Simulation summary

* rock salt SrS in #225, +1.5% shear strain between [001] and [110]: r2SCANh calculated band gap 3.4 eV; vs experimental value: unstrained SrS (rock salt, Fm-3m): band gap = 4.3 eV (indirect)
* galena (PbS), at 4.5 GPa: DFT-PBEsol calculated band gap 0.0 eV; vs experimental value: PbS (Fm-3m) at ambient pressure: band gap = 0.42 eV (300 K)
* VGeSi in #107: revPBE calculated band gap 0.0 eV
* TiCuAl in F-43m: DFT-PBEsol calculated band gap 0.0 eV
* SiC in #187, -1.5% biaxial strain in the (0001) plane: DFT-HSE06 calculated band gap 2.6 eV; vs experimental value: unstrained SiC (4H, P63mc): band gap = 3.26 eV (300 K)
* dolomite-type SrB$_2$SnO$_6$: HSE06@PBE calculated band gap 5.7 eV
* antifluorite Mg$_2$Sn, +2% biaxial strain in the (001) plane, other dimensions held: DFT-PBEsol calculated band gap 0.0 eV; vs experimental value: unstrained Mg2Sn (antifluorite, Fm-3m): band gap = 0.21 eV (298 K)
* orthorhombic CaBr$_2$: GW (G0W0@PBE) calculated band gap 6.8 eV
* BPSe$_4$ in #82: HSE06@PBE calculated band gap 1.7 eV
* GaBPSb in #156, +3% biaxial strain in the (0001) plane: PBEsol+SOC calculated band gap 0.3 eV
* WMoGe in #156: DFT-r2SCAN calculated band gap 0.0 eV
* LiI in P63mc, +1.5% shear strain between [11-20] and [0001]: PBE+SOC calculated band gap 4.2 eV; vs experimental value: LiI (P63mc): optical gap = 6.12 eV (film, exciton spectrum)